First-principles data

Crystal & Space group & Case & Theory & Remark & Result & lab value \\
\hline
CuAu-ordered Ga₀.₅Al₀.₅N & - & - & PET-OMat-S+D3(BJ) (machine-learned potential) & - & formation enthalpy -1.07 eV/atom & - \\
intermetallic ScTaFe₂ & Fm3̄m & on the lattice of TiTaFe2 & PW91 & doubtful & average DOS within approximately ±0.2 eV of the Fermi level 0.257 states/eV per atom & - \\
Mo2Ru2CP3 & P3m1 & - & r2SCAN meta-GGA & - & average DOS within approximately ±0.2 eV of the Fermi level 0.601 states/eV per atom & - \\
magnesium cadmium zinc oxide (MgCdZn₂O₄) & P3m1 & +2.25% uniaxial strain along [11-20] & GW (G0W0@PBEsol) & - & calculated E_gap 1.25 eV & - \\
ordered SnSe₁.₅Te₀.₅ & - & freestanding sheet, on the lattice of W2Se3Te & DFT-LDA & doubtful & work function φ 5.28 eV & - \\
zinc blende AlAs & F4̄3m & -1% biaxial strain in the (001) plane & DFT (PBEsol) & - & calculated E_gap 1.27 eV & unstrained AlAs (F-43m): band gap = 2.16 eV \\
gallium aluminum nitride (GaAl₅N₆) & P3m1 & - & PET-MAD-S 1.6 (machine-learned potential) & - & cell volume per atom 10.6 Å3/atom & - \\
strontium zirconium ruthenium oxide (Sr₂ZrRuO₆) & I4/m & -4.5% biaxial strain in the (001) plane, other dimensions held & DFT (PBEsol) & - & total magnetic moment per atom 0.20 μB per atom & - \\
PbSiGe₂ & P4̄m2 & - & PET-MAD-S 1.6 (machine-learned potential) & - & cell volume per atom 26.3 Å3/atom & - \\
hafnium tungsten nitride (HfW₅N₆) & P3̄1m & - & DFT (PBEsol) & doubtful: it includes the strain energy of another functional's geometry & formation enthalpy -0.80 eV/atom & - \\
epsilon-FeSi & P2₁3 & -1.5% uniaxial strain along [111] & GW (G0W0@PBE) & doubtful: the step to a band edge, which was taken from another method's bands, may not hold here & calculated E_gap 0.15 eV & unstrained FeSi (P213): band gap = 0.04 eV (approximate value, correlation-induced gap) \\
Mg₂Zn₄S₃Te₃ & P3m1 & - & DFT (PBEsol) & - & formation enthalpy -0.75 eV/atom & - \\
ordered Ge₀.₄Si₀.₆C & P3m1 & +3% biaxial strain in the (0001) plane & HSE06@PBE & - & calculated lowest direct bandgap 4.101 eV & - \\
platinum nickel silicide (PtNiSi₂) & Pmn2₁ & +1.6% biaxial strain in the (100) plane & WC & - & calculated E_gap 0.00 eV & - \\
tungsten vanadium selenide (WVSe₄) & Cmmm & - & MACE-MPA-0 (machine-learned potential) & - & softest optical mode frequency at q = 0 (negative if unstable) 22.35 1/cm & - \\
Al₃PAs₂ & P3m1 & -0.5% biaxial strain in the (0001) plane & DFT (PBEsol) & - & softest optical mode frequency at q = 0 (negative if unstable) 64.68 1/cm; average electronic part of the relative permittivity 9.081 & - \\
MgH₄ZnO₄ & P2/m & -2.4% biaxial strain in the (100) plane & r2SCAN+D3(BJ) & - & calculated E_gap 3.86 eV & - \\
titanium chromium carbide (TiCrC) & P3m1 & - & MACE-MPA-0 (machine-learned potential) & - & formation enthalpy -0.39 eV/atom & - \\
manganese phosphide (MnP) & P6₃/mmc & - & DFT (PBE) & - & formation enthalpy -0.47 eV/atom & MnP (phase not stated): formation enthalpy = -96.2 kJ/mol, or -0.499 eV/atom (298 K, relative to red phosphorus) \\
InPGe & P6₃/mmc & - & PBE+D3 & doubtful & average DOS within approximately ±0.2 eV of the Fermi level 0.434 states/eV per atom & - \\
NaSe2NbO7 & Cmcm & - & DFT-LDA & - & calculated E_gap 2.48 eV & - \\
niobium phosphide (NbP) & P6̄m2 & +1.5% biaxial strain in the (0001) plane, other dimensions held & SCAN & - & average DOS within approximately ±0.2 eV of the Fermi level 0.232 states/eV per atom; average v_F 3.465 10⁵ m/s; strain-induced change in total energy 8.046 meV/atom; average in-plane stress (tensile positive) 5.494 GPa & - \\
hafnium tin oxide (HfSnO₄) & Cmmm & +0.8% biaxial strain in the (010) plane & HSE06@PBE & - & calculated E_gap 4.02 eV & - \\
demicheleite-(Cl) (BiSCl) & - & +3% biaxial strain in the (001) plane & DFT-LDA & - & strain-induced change in total energy 7.021 meV/atom; average in-plane stress (tensile positive) 1.510 GPa & - \\
lead bismuth niobium oxide (Pb₂BiNbO₆) & P4/mmm & on the lattice of Ba2BiNbO6 & DFT (PBE) & - & average DOS within approximately ±0.2 eV of the Fermi level 0.135 states/eV per atom & - \\
InGaAl2Sb4 & P1 & Cm order with 54% unlike pairs & DFT (PBEsol) & - & calculated E_gap 0.33 eV & - \\
intermetallic SmPd₂Ga₂ & I4/mmm & +2% biaxial strain in the (110) plane & SevenNet-l3i5 (machine-learned potential) & doubtful: it relaxed to a cell whose proportions differ from the given one's by over 8% & strain-induced change in total energy 4.598 meV/atom; average in-plane stress (tensile positive) 1.990 GPa & - \\
silver scandium selenide (AgScSe₂) & I4₁/amd & -1% uniaxial strain along [110] & MACE-MPA-0 (machine-learned potential) & - & strain-induced change in total energy 0.351 meV/atom; uniaxial stress σ (positive in tension) -0.489 GPa & - \\
CaYNH2 & P-6m2 & - & PET-OMAD-S (machine-learned potential) & doubtful: it includes the strain energy of another functional's geometry & formation enthalpy -0.45 eV/atom & - \\
InGaPSb & R3m & +1.5% biaxial strain in the (0001) plane & DFT-LDA & - & calculated E_gap 0.00 eV & - \\
cadmium mercury zinc oxide (CdHg₃Zn₂O₆) & P3m1 & - & SevenNet-l3i5 (machine-learned potential) & - & cell volume per atom 16.1 Å3/atom & - \\
ruthenium germanide (RuGe) & F4̄3m & - & SCAN & doubtful: it includes the strain energy of another functional's geometry & formation enthalpy 0.39 eV/atom & - \\